Computed values

DFT-PBEsol run on trigonal ZrTiNbN3 (P3m1) finished: volume = 11 Å³/atom
DFT-PBE run on HfZrCN (P3m1) finished: volume = 12 Å³/atom
Stillinger-Weber (force field) run on cadmoselite (cadmium(II) selenide) finished: volume = 28 Å³/atom; vs experimental value: volume = 28.05 Å³/atom (diffraction)
DFT-PBEsol run on trigonal CdHgZn2S4 (P3m1), SL with (m, n) = (2, 2) finished: volume = 22 Å³/atom
DFT-PBEsol run on cubic barium metastannate (Pm-3m) finished: volume = 14 Å³/atom; vs experimental value: volume = 13.87 Å³/atom (diffraction)
DFT-r2SCAN run on cubic Y3AlC (Pm-3m) finished: volume = 23 Å³/atom
MACE-MPA-0 (machine-learned potential) run on rhombohedral HfSn3S8 (R-3m) finished: volume = 24 Å³/atom
WC run on trigonal AlGaN2 (P3m1), SL with (m, n) = (1, 1) finished: volume = 11 Å³/atom
DFT-PBE run on Ta2PSbS2 (Cm) finished: volume = 20 Å³/atom
DFT-PBEsol run on tetragonal MnCoNi (I4mm) (remark: doubtful) finished: volume = 10 Å³/atom
DFT-PBEsol run on TaNbCN (Pm) finished: volume = 11 Å³/atom
PBE+D3(BJ) run on monoclinic NbWS2Se2 (Pm) finished: volume = 19 Å³/atom
PET-OMAD-S (machine-learned potential) run on monoclinic W3Re (P2/m) finished: volume = 15 Å³/atom
GFN1-xTB (tight binding) run on tetragonal AlGaP2 (P-4m2), SL with (m, n) = (1, 1) finished: volume = 22 Å³/atom
DFT (LDA) run on face-centered cubic elemental rhodium finished: volume = 13 Å³/atom; vs experimental value: volume = 13.75 Å³/atom (diffraction)
PET-OMat-S (machine-learned potential) run on tetragonal Cu3Se2 (P4mm) finished: volume = 17 Å³/atom; vs experimental value: Cu3Se2 (P-421m): volume = 17.56 Å³/atom (diffraction)